Simulation summary

r²SCAN run on rhombohedral Si7CGe6 (R3, No. 146), Al(Si) (site 3 of 3), 1 of 14 replaced finished: lattice constant a = 10.03 Å, lattice constant c = 9.348 Å, mean distance from the doped site to its 4 nearest neighbours = 2.426 Å, change in volume per atom = 0.670 %
r²SCAN run on tetragonal YIr2GaSi (P4/nmm, No. 129), Lu(Y), 1 of 8 replaced finished: lattice constant a = 4.065 Å, lattice constant c = 10.32 Å, mean distance from the doped site to its 16 nearest neighbours = 3.175 Å, change in volume per atom = -0.332 %
PBEsol run on triclinic CrSi4P4 (P1, No. 1), S(P) (site 1 of 4), 1 of 16 replaced finished: lattice constant a = 4.924 Å, lattice constant b = 5.588 Å, lattice constant c = 6.146 Å, mean distance from the doped site to its 4 nearest neighbours = 2.329 Å, change in volume per atom = -0.603 %
r²SCAN run on rhombohedral LiTl2TiCl6 (R-3, No. 148), Pb(Tl), 1 of 8 replaced finished: lattice constant a = 7.043 Å, lattice constant c = 17.12 Å, mean distance from the doped site to its 12 nearest neighbours = 3.451 Å, change in volume per atom = 0.638 %
r²SCAN run on monoclinic Pb3CdS2Te2 (Pm, No. 6) finished: lattice constant a = 7.516 Å, lattice constant b = 4.340 Å, lattice constant c = 7.580 Å
r²SCAN run on tetragonal Mg9InGa2 (P4/mmm, No. 123) (remark: doubtful: the k-mesh, or the interpolation on it, may be too coarse) finished: lattice constant a = 4.359 Å, lattice constant c = 13.14 Å
PBEsol run on tetragonal Co2AgS4 (I41/amd, No. 141) finished: lattice constant a = 6.784 Å, lattice constant c = 9.590 Å
HSE06 run on Cd2Zn3STe4 (R3m) finished: lattice constant a = 4.361 Å, lattice constant c = 53.84 Å, density = 5.412 g/cm³, mean distance to the nearest neighbour = 2.609 Å, shortest distance between two atoms = 2.342 Å
r²SCAN run on monoclinic Cs4Ti3S14 (C2/c, No. 15), Hf(Ti) (8-fold site), 1 of 6 replaced finished: lattice constant a = 21.75 Å, lattice constant b = 8.523 Å, lattice constant c = 14.04 Å, mean distance from the doped site to its 8 nearest neighbours = 2.609 Å, change in volume per atom = 0.913 %
r²SCAN run on rhombohedral MnZn2WO6 (R3, No. 146), Ag(Mn), 1 of 4 replaced (remark: not the ground state) finished: lattice constant a = 5.222 Å, lattice constant c = 14.08 Å, mean distance from the doped site to its 6 nearest neighbours = 2.328 Å, change in volume per atom = 1.040 %
r²SCAN run on C14 TaCo2 (P63/mmc), As substituting for Co (site 2 of 2), 1 in 24 finished: lattice constant a = 4.785 Å, lattice constant c = 7.803 Å, mean distance from the doped site to its 6 nearest neighbours = 2.423 Å, change in volume per atom = 0.228 %
r²SCAN run on orthorhombic FeRhAs2 (Pmn21, No. 31) finished: lattice constant a = 3.517 Å, lattice constant b = 5.428 Å, lattice constant c = 6.024 Å, density = 8.914 g/cm³, mean distance to the nearest neighbour = 2.376 Å, mean distance from Fe to its 10 nearest neighbours = 2.632 Å
r²SCAN run on monoclinic Zn2WO4 (C2/c, No. 15), Ag(Zn), 1 of 8 replaced finished: lattice constant a = 8.034 Å, lattice constant b = 10.56 Å, lattice constant c = 4.787 Å, change in volume per atom = -1.110 %
r²SCAN run on MgLa3AlS7 (P63) finished: lattice constant a = 10.25 Å, lattice constant c = 6.115 Å
r²SCAN run on palmierite-type strontium orthovanadate, Sc(Sr) (6-fold site), 1 of 12 replaced finished: lattice constant a = 5.626 Å, lattice constant c = 19.74 Å, mean distance from the doped site to its 6 nearest neighbours = 2.207 Å, change in volume per atom = -1.295 %
r²SCAN run on tetragonal CaAu2GaAl (P4/nmm, No. 129) finished: lattice constant a = 4.346 Å, lattice constant c = 10.68 Å
r²SCAN run on tetragonal Ca2InGaN2 (P4mm, No. 99) finished: lattice constant a = 3.610 Å, lattice constant c = 7.843 Å
r²SCAN run on monoclinic Ca3Pt4Si2 (C2/m, No. 12), Ga(Si), 1 of 6 replaced finished: lattice constant a = 10.62 Å, lattice constant b = 4.257 Å, lattice constant c = 8.411 Å, mean distance from the doped site to its 4 nearest neighbours = 2.544 Å, change in volume per atom = 0.575 %
r²SCAN run on Ca2NbPt3Ge4 (C222), Al substituting for Ge (site 3 of 3), 1 in 12 finished: lattice constant a = 5.914 Å, lattice constant b = 5.921 Å, lattice constant c = 10.96 Å, mean distance from the doped site to its 5 nearest neighbours = 2.601 Å, change in volume per atom = 0.257 %
HSE06 run on rutile MgF2 (P42/mnm), O substituting for F, 3.12% O finished: lattice constant a = 4.650 Å, lattice constant c = 3.057 Å, mean distance from the doped site to its 3 nearest neighbours = 2.043 Å, change in volume per atom = 0.458 %
r²SCAN run on rhombohedral Sc4AuZnGa2 (R-3m, No. 166), Cd(Zn), 1 of 4 replaced finished: lattice constant a = 4.760 Å, lattice constant c = 23.34 Å, mean distance from the doped site to its 8 nearest neighbours = 2.981 Å, change in volume per atom = 1.117 %
r²SCAN run on YTiF6 (Fm-3m) finished: lattice constant a = 8.278 Å, density = 2.936 g/cm³, mean distance to the nearest neighbour = 1.991 Å, shortest distance between two atoms = 1.965 Å
r²SCAN+D3(BJ) run on HfSe3 (P21/m) finished: lattice constant a = 5.398 Å, lattice constant b = 3.725 Å, lattice constant c = 9.457 Å, β of the conventional cell = 97.56 °; vs measured: a = 5.379 Å (295 K, powder X-ray diffraction, on the paper's own axes)
r²SCAN run on B1 gallium arsenide finished: lattice constant a = 5.326 Å, density = 6.361 g/cm³, mean distance to the nearest neighbour = 2.663 Å, mean distance from Ga to its 6 nearest neighbours = 2.663 Å; vs measured: GaAs (F-43m): density = 5.3161 g/cm³ (298 K, given as specific gravity)
r²SCAN run on hexagonal BaRh3Ge2 (P6/mmm, No. 191) finished: lattice constant a = 5.872 Å, lattice constant c = 3.675 Å
HSE06 run on monoclinic Ga5PAs3Sb (Cm, No. 8) finished: lattice constant a = 13.42 Å, lattice constant b = 4.052 Å, lattice constant c = 9.926 Å, density = 5.133 g/cm³, mean distance to the nearest neighbour = 2.443 Å, β of the conventional cell = 119.5 °
r²SCAN run on rhombohedral In3GaAl3P7 (R3m, No. 160), Hg(In) (site 1 of 3), 1 of 9 replaced finished: lattice constant a = 3.984 Å, lattice constant c = 69.00 Å, mean distance from the doped site to its 4 nearest neighbours = 2.520 Å, change in volume per atom = -0.320 %
r²SCAN run on tetragonal ZrTiFe2Ir2Al2 (P-4m2, No. 115) finished: lattice constant a = 4.284 Å, lattice constant c = 6.086 Å
r²SCAN run on orthorhombic Pd2Ge3 (Pnma, No. 62) finished: lattice constant a = 16.79 Å, lattice constant b = 3.237 Å, lattice constant c = 6.340 Å, density = 8.305 g/cm³, mean distance to the nearest neighbour = 2.515 Å, shortest distance between two atoms = 2.514 Å
r²SCAN run on HfTi3Pd2 (P4mm) finished: lattice constant a = 3.141 Å, lattice constant c = 10.20 Å
PBEsol run on tetragonal ScAlGe (I4/mmm, No. 139), Pb(Ge), 1 of 10 replaced finished: lattice constant a = 3.959 Å, lattice constant c = 13.76 Å, mean distance from the doped site to its 9 nearest neighbours = 2.898 Å, change in volume per atom = 2.316 %
r²SCAN run on orthorhombic perovskite potassium niobate, Ru(Nb), 1 of 8 replaced finished: lattice constant a = 3.962 Å, lattice constant b = 5.683 Å, lattice constant c = 5.701 Å, mean distance from the doped site to its 6 nearest neighbours = 1.978 Å, change in volume per atom = -1.365 %